## LiBSe2 in P-4m2, face: (0 0 1)
a learned potential, on slabs that it relaxed and DFT didn't results
mean surface energy of the equilibrium shape, from slabs that a learned potential relaxed and DFT didn't: 0.24 J/m²
share of the equilibrium shape on its main form of face, from slabs that a learned potential relaxed and DFT didn't: 58 %
flatness of the equilibrium shape, from slabs that a learned potential relaxed and DFT didn't: 1
elongation of the equilibrium shape, from slabs that a learned potential relaxed and DFT didn't: 1.3
sphericity of the equilibrium shape, from slabs that a learned potential relaxed and DFT didn't: 0.91
share of the equilibrium shape on {001}, from slabs that a learned potential relaxed and DFT didn't: 0.00 %

## CsLaTe2 in C2/m
r2SCAN+rVV10 results
volume: 42.6 Å³ per atom

## MnNi5 in Cmmm
r²SCAN results
elongation of the equilibrium shape: 1.02
flatness of the equilibrium shape: 1.01
mean surface energy of the equilibrium shape: 2.28 J/m²
formation energy of a 5 nm particle: 0.072 eV per atom
sphericity of the equilibrium shape: 0.94

## LaBe2PN4 in P3121
r²SCAN results
bulk modulus: 186 GPa

## (203) MgZr2N3 surface in Pnma
r²SCAN results
surface energy: 1.42 J/m²

## LiInO2 in Pmm2
r²SCAN results
bulk modulus: 119 GPa

## (110) La2FePd6 surface in Fm-3m
r²SCAN results
work function: 3.59 eV

## Ba3NTe in Pm-3m
r²SCAN results
density: 5.58 g/cm³
energy above competing phases: 144 meV/atom
cohesive energy: 3.70 eV/atom
states at Fermi level: 0.48 per eV per atom

## ordered Cs0.5K0.5Al3O2N2 in C222
r²SCAN results
volume: 12.4 Å³ per atom

## Na3AlTe3 in Pnma
r2SCAN+rVV10 results
volume: 29.2 Å³ per atom
observed: Na3AlTe3 (P21/c): volume = 31.50 Å³/atom (diffraction)

## WB6O12 in R-3
an optimally tuned hybrid (PBE-based, with a spin-orbit correction) results
computed excess of the least direct gap over the band gap, by the optimally tuned hybrid: 0.20 eV

## CaScAl3O7 in P-1
HSE results
computed band gap: 6.27 eV

## Mo3HSF23 in I4mm
HSE results
computed band gap: 4.78 eV

## Y3BiO7 in Cmcm
HSE results
computed least direct gap: 3.34 eV
density: 6.48 g/cm³
energy above competing phases: 11 meV/atom

## ScInB in R-3m
r²SCAN results
density: 5.74 g/cm³
cohesive energy: 4.79 eV/atom
states at Fermi level: 0.546 per eV per atom

## AlVO4 in C2/m, Li_i
r²SCAN results
binding energy of one added Li atom: 2.04 eV
voltage for one added Li atom: 2.04 V
volume that one added Li atom takes up: 4.2 Å³
change of the cell's net moment with one Li atom added: 1 μB

## Ba3MgO4 in R-3c
r²SCAN results
remark: without LO-TO splitting
highest zone-center phonon: 644 cm⁻¹

## (100) Hf5Ru8In5 surface in Cmmm
r²SCAN results
work function: 3.40 eV

## Al8CON6 in Pmn21
r²SCAN results
density: 3.22 g/cm³
energy above competing phases: 24 meV/atom
cohesive energy: 5.82 eV/atom

## Bi4MgO9 in P2/c
r²SCAN results
density: 8.38 g/cm³
energy above competing phases: 68 meV/atom
cohesive energy: 3.90 eV/atom

## ZrAs2O7 in P21/c
r²SCAN results
volume: 15.9 Å³ per atom

## CaTi6VN8 in Fm-3m
r²SCAN results
volume: 9.8 Å³ per atom

## (211) YSi surface in Fm-3m
r2SCAN+rVV10 results
remark: perhaps lowered by a distortion
surface energy: 0.73 J/m²

## Sr5La3Ru4Ta4O24 in P1
r²SCAN results
remark: the magnetic order is undecided
largest atomic moment: 0.18 μB
magnetisation: 0.02 T
size of the spin polarisation at Fermi level: 97 %
lead of parallel spins over the best other order: 0.0 meV per magnetic atom

## MnAl2O4 spinel in Fd-3m
r2SCAN+U+rVV10 results
bulk modulus: 202 GPa
observed: bulk modulus = 200 GPa (single crystal, Brillouin scattering)

## BaY2O4 in Pnma
HSE results
computed least direct gap: 4.84 eV

## MgAl2Si10O24 in P1
r²SCAN results
formation energy: -2.98 eV per atom

## Cs2MnSe2 in Ibam
r2SCAN+rVV10 results
formation energy: -1.32 eV per atom

## Sr3MgTa2O9 in P21/c, (10-1) surface
r²SCAN results
surface energy: 1.29 J/m²

## TiMn6Ge6 in P6/mmm
r²SCAN results
magnetic moment: 1.00 μB per atom

## CuBe2AlTe4 in I-4
HSE results
complexity factor of the holes in HSE06: 1.8
hole mass in HSE06, in the lightest direction: 0.43 mₑ
hole mass in HSE06, in the heaviest direction: 0.45 mₑ
least vertical distance from the holes' band to the next, near its edge, in HSE06: 0.01 eV
assured complexity factor of the holes in HSE06: 1.8
assured density-of-states mass of the holes in HSE06: 0.65 mₑ

## RbNiO2 in C2/m
r2SCAN+U results
remark: the magnetic order is undecided
magnetic moment: 0.25 μB per atom